Calculated properties

formula, symmetry, case, functional, remark, result, experiment
B20 GaPd, -, -, DFT-r2SCAN, -, energy of formation -0.66 eV per atom, "formation enthalpy = -143.2 kJ/mol (powder, direct synthesis calorimetry)"
Mg3O4V, Pm-3m, "Mo_V center, 1 out of 4", r2SCAN-L, -, net spin moment of the cell 0.958 μB; largest spin moment on one atom 2.521 μB, -
MnNiS4, -, free-standing 2D crystal, HISS, -, largest spin moment on one atom 3.471 μB, -
Bi2NaO6Ru(001) surface, P21/c, 4.0 Å thick film, HISS, not the ground state, largest spin moment on one atom 1.820 μB, -
C5CrTaTi3, R3m, -, DFT-r2SCAN, -, density of states within about 0.4 eV of the Fermi level 0.294 states/eV per atom; spin polarisation near the Fermi level 35.98 %; largest spin moment on one atom 2.164 μB, -
CaF12Sb2, C2, "free-standing 2D crystal, number of layers: 1", rVV10, doubtful, hole mass (harmonic mean over directions) 5.225 m_e, -
Cu2ZnGeTe4, I-4, "Sn substituting for Te, 1 in 16", r2SCAN+SOC, doubtful: it includes the strain energy of another functional's geometry, substitution energy 1.40 eV, -
Sr3TiFe2O9, P-3m1, "Ni substituting for Fe, 1 in 6", r2SCAN+rVV10, -, density of states within about 0.4 eV of the Fermi level 0.103 states/eV per atom; spin polarisation near the Fermi level 65.76 %; net spin moment of the cell 20 μB; largest spin moment on one atom 3.210 μB, -
La3O6Sc, R3, -, DFT-r2SCAN, -, volume 15.7 Å³ per atom, -
F4MnZn(010) surface, P21/c, 9.6 Å thick film, PBEsol+DMFT, not the ground state, theoretical band gap 5.30 eV, -
C2PSnTi4(11-20) surface, P-6m2, 4.7 Å thick film, DFT-r2SCAN, -, work function 3.91 eV, -
Ag3Ba2MgSn4, P-4m2, "Vac_Ag⁰ center (5-fold site), pure-element reservoirs, 30-atom supercell", DFT-PBEsol, -, defect formation energy 0.88 eV, -